formula & space group & functional & result & expt. \\
\hline
Nb5Ga3 & I4/mcm & revPBE+D3 & volume per atom 16.1 A^3/atom & volume 16.78 Å³/atom (diffraction) \\
Ce3Pd3Bi4 & I-43d & rVV10 & magnetic moment per atom 0.00 μ_B/atom & - \\